PET-OMAD-S (machine-learned potential) predicts that BaWN₃ (C2/m) has a cell volume per atom of 17 Å³/atom.

optB88-vdW predicts that CaYSe₂ (P4/mmm) has a cell volume per atom of 25 Å³/atom.

rVV10 gives 1T-silicon ditelluride (+2% strain applied along the [112̄0] axis) a cell volume per atom of 29 Å³/atom.

BLYP predicts that TaIrSi (F-43m) (-1.5% biaxial strain in the (001) plane) has a cell volume per atom of 18 Å³/atom. Experimentally, unstrained TaIrSi (Pnma) has a volume of 14.64 Å³/atom (diffraction).